Simulation summary

| crystal | space group | case | functional | result | expt. |
|---|---|---|---|---|---|
| Ta2V3Mn | R-3m, No. 166 | (10-14) surface, no spin | r2SCAN | E_surf 3.42 J/m2 | - |
| Cu2MgSnTe4 | I-42m, No. 121 | - | r2SCAN | enthalpy of formation -0.39 eV/atom | - |
| Sr2Fe2O5 | Fmmm, No. 69 | - | r²SCANh | enthalpy of formation -2.43 eV/atom | Sr2Fe2O5 (Ima2): formation enthalpy -509.6 kcal/mol (298 K) |
| Ca2CdP2 | Cmc21, No. 36 | - | r2SCAN | mean atomic volume 23.7 Å3/atom | volume 23.95 Å³/atom (296 K, diffraction) |
| Y3GaTe2 | C2/m, No. 12 | - | r²SCAN+rVV10 | theoretical density 5.79 g/cc; E_hull (compound itself excluded from the hull) 14 meV per atom; cohesive energy (E_coh) 4.84 eV/atom; density of states at the Fermi level 0.22 per eV per atom | - |
| Pb24AlSn8Te32 | Cm | no spin | r²SCAN+rVV10 | theoretical density 7.60 g/cc; cohesive energy (E_coh) 3.27 eV/atom; density of states at the Fermi level 0.148 per eV per atom | - |
| Mg24Zn4Ni3GeO32 | I4/mmm, No. 139 | - | r²SCAN+U | B0 171 GPa | - |
| YZrN2 | R-3m, No. 166 | Ga interstitial | r2SCAN | change in total magnetization of the cell upon insertion of one Ga atom 0.00 Bohr magnetons | - |
| weberite-type Ag2NiCrF7 | - | - | r²SCAN+U | theoretical density 5.32 g/cc; E_hull (compound itself excluded from the hull) 9 meV per atom | - |
| ludwigite-type Ni2GaO2(BO3) | - | neutral vacant O site, O-rich | r²SCAN+U | formation energy 4.83 eV | - |
| CaMgF4 | P21/c, No. 14 | - | r2SCAN | optical dielectric constant calculated with r2SCAN 2.07 | - |
| Ag2HgSnSe2S2 | Pc | - | HSE06 | calculated lowest direct bandgap 1.00 eV; theoretical density 5.89 g/cc; E_hull (compound itself excluded from the hull) -3 meV per atom | - |
| Mn2Pd9Tl | P4/mmm | (112) surface | r2SCAN | E_surf 1.45 J/m2 | - |
| CdInSbTe | Pmn21, No. 31 | - | r²SCAN+rVV10 | modulus of rigidity 17 GPa; E 46 GPa | - |
| KGaTe2 | I-42d, No. 122 | (110) surface | r²SCAN+rVV10 | E_surf 0.32 J/m2 | - |
| natisite-type lithium titanium silicate | - | - | r²SCAN+rVV10 | B0 118 GPa | - |